Computed values

VHf₂TiO₈ (C222)
functional: r2SCAN meta-GGA
remark: doubtful
density of states N(E) averaged over approximately EF ± 0.4 eV: 0.121 states/eV per atom

HgGe₂SnS₄ (Cmmm)
functional: DFT (PBEsol)
enthalpy of formation: -0.24 eV atom⁻¹

AgRh₇ (Fm3̄m)
functional: vdW-DF3-opt2
density of states N(E) averaged over approximately EF ± 0.2 eV: 1.607 states/eV per atom

GaCuNi₃Ca₂Si (P3m1)
functional: MACE-MPA-0 (machine-learned potential)
C44: 22.85 GPa
Poisson's ratio (Voigt–Reuss–Hill average): 0.269
speed of sound (longitudinal, polycrystalline): 4.930 km s⁻¹
transverse acoustic velocity vT in polycrystalline form: 2.771 km s⁻¹
θD from elastic constants: 350.5 K

InCs₂Sb (P2₁/m)
functional: r2SCAN meta-GGA
orientationally averaged effective hole mass (harmonic average): 1.249 m₀

Pt₂Ge (P6₃/mmc)
functional: r2SCAN meta-GGA
mass per unit volume: 16.30 g/cc
mean distance to the closest neighbouring atom: 2.564 Å
unit-cell edge length a: 4.173 Å
lattice constant c: 6.252 Å
average distance from the Pt site to its first coordination shell: 2.857 Å

GaSeF (C2/m)
functional: r²SCAN+D3(BJ)
remark: doubtful: two programs disagree under rev-vdW-DF2
unit-cell edge length a: 12.44 Å

MoB (I41/amd)
functional: r2SCAN meta-GGA
cell volume per atom: 10.3 Å3/atom
lab value: volume 10.23 Å³/atom (diffraction)